orthorhombic Cu₄In₃Sn (Pmm2), gallium replacing indium (site 2 of 3), site fraction 1/12 by GGA-PBEsol => near-Fermi-level density of states (DOS, window half-width ≈ 0.4 eV) 0.300 states/eV per atom
LN-type ZnTiO₃ by DD-r2SCANH => theoretical maximum gap around the Fermi energy 4.965 eV, theoretical ε(lowest unoccupied) − ε(highest occupied) 4.965 eV [measured: ZnTiO3 (R-3): band gap 3.1 eV]
rhombohedral GeTe (R3̄m) by r2SCAN+rVV10 => volume 28.4 Å³ per atom [measured: GeTe (Fm-3m): volume 26.81 Å³/atom (diffraction)]
AgGa7 (Fm-3m), neutral C interstitial, 32-atom cell by HSE => near-Fermi-level density of states (DOS, window half-width ≈ 0.4 eV) 0.336 states/eV per atom
orthorhombic ScZr₂In₃(100) surface (Cmmm), 6.6 Å slab by MS0 (remark: doubtful: it includes the strain energy of another functional's geometry) => specific surface energy 1.31 J m-2
rhombohedral InAlAsSb (R3m), tin replacing antimony (next to 1 Al and 3 In), site fraction 1/8 by HSE (remark: doubtful: it includes the strain energy of another functional's geometry) => substitutional energy 0.91 eV
hexagonal Nb₂Co₃Al (P6₃/mmc) by r2SCAN+rVV10 => theoretical energy band gap 0.00 eV
rhombohedral Sc₂BiTe (R3̄m), neutral vacancy on the bismuth sublattice, 28 atoms/cell by GGA-PBEsol => near-Fermi-level density of states (DOS, window half-width ≈ 0.4 eV) 0.623 states/eV per atom
Fe3Al2Si3 (P-1), Cu substituting for Al (13-fold site), 1 in 8 by DFT-LDA => maximum site-projected spin moment 0.000 μB
Pb5Ge3O11 (P3), Sb substituting for Pb (site 7 of 9), 1 in 15 by r²SCAN => doped-site bond distance d_avg, averaged over the 6 nearest neighbours 2.543 Å, lattice volume change on a per-atom basis -0.655 %
orthorhombic In₃AlP₂As₂ (Amm2), tin replacing indium (site 2 of 2), site fraction 1/12 by r²SCAN (remark: doubtful) => substitutional energy 1.35 eV
Cs3K2AgSb2 (R-3m), (11-20) surface, 9.3 Å film by GGA-PBEsol => specific surface energy 0.31 J m-2
triclinic ordered GaP₀.₅Sb₀.₅ (P1), neutral vacancy on the antimony sublattice (site 1 of 3), 24 atoms/cell by HSE => theoretical ε(lowest unoccupied) − ε(highest occupied) 0.000 eV
hexagonal Ru₅Rh (P6̄m2), neutral nitrogen interstitial, 54 atoms/cell by r²SCAN => near-Fermi-level density of states (DOS, window half-width ≈ 0.4 eV) 0.872 states/eV per atom
InAl5N3As3 (Cm), neutral As vacancy (site 1 of 3), 36-atom cell by HSE => theoretical maximum gap around the Fermi energy 0.330 eV, theoretical ε(lowest unoccupied) − ε(highest occupied) 0.000 eV
MgLi2SiSe3S (Cm) by GGA-PBEsol => modulus of rigidity (Hill average) 15.43 GPa, Young's modulus (Voigt–Reuss–Hill average) 40.98 GPa, ω_max(Γ) of the simulation cell 486.5 cm-1, energy of mixing ΔE_mix (reference states: MgLi₂SiS₄ and MgLi₂SiSe₄, both in space group I4̄2m) 2.364 meV atom⁻¹, VRH Poisson's ratio 0.328, longitudinal acoustic velocity (polycrystalline average) 4.386 km/s
orthorhombic TiNb₂Ge (Cmcm) by HSE => ΔH_f -0.33 eV per atom
monoclinic MnTe₂S₆ (C2/m) by r²SCAN (remark: doubtful: it includes the strain energy of another functional's geometry) => ΔH_f -0.19 eV per atom
BaCuSnSb (P21/m), neutral Ba vacancy, 32-atom cell, from the pure elements by GGA-PBEsol => E_f 3.35 eV
cubic WCr₄Ga (F4̄3m), lead replacing gallium, site fraction 1/4 by HSE => near-Fermi-level density of states (DOS, window half-width ≈ 0.4 eV) 0.436 states/eV per atom
orthorhombic Ti₂VSi₂Ge(010) surface (Cmmm), 8.6 Å slab by HSE (remark: doubtful: it includes the strain energy of another functional's geometry) => specific surface energy 1.17 J m-2
Co2AlSi (P4/mmm), (110) surface, 11.4 Å film by HSE => near-Fermi-level density of states (DOS, window half-width ≈ 0.2 eV) 0.272 states/eV per atom
monoclinic Ba₄Zn₂As₂BiSb (Pm) by GLLB-SC => theoretical energy band gap 0.93 eV
BaTiO3 (C2/m) by rigid-ion Morse (force field) => volume 17.0 Å³ per atom [measured: BaTiO3 (R3m): volume 12.84 Å³/atom (diffraction)]
Ca2PdZn4Si3 (P-4m2) by HSE => near-Fermi-level density of states (DOS, window half-width ≈ 0.4 eV) 0.261 states/eV per atom
rhombohedral Ta₅Nb (R3̄m) by r²SCAN => ΔH_f 0.11 eV per atom
orthorhombic Ta₅NbMo₆ (Immm), neutral boron interstitial, relative to the pure elements, supercell of 24 atoms by r2SCAN+SOC (remark: doubtful: it includes the strain energy of another functional's geometry) => E_f 1.22 eV
D019 Ti₃Sn(101̄1) surface, 6.9 Å slab by HSE => electron work function 3.45 eV
TiV2C2 (Immm) by LAK => near-Fermi-level density of states (DOS, window half-width ≈ 0.4 eV) 0.425 states/eV per atom
tetragonal ordered Sr₀.₇₅Ca₀.₂₅S(110) surface (P4/mmm), 5.9 Å slab by HISS => electron affinity 1.32 eV
monoclinic CaLa₂SnN (P2/m) by r²SCAN => a 4.950 Å, unit cell dimension b 5.091 Å, lattice parameter c 5.095 Å
tetragonal W₃Mo₃RhPt (P4̄m2), neutral rhodium-on-platinum antisite defect, relative to the pure elements, supercell of 32 atoms by GGA-PBEsol => E_f 0.68 eV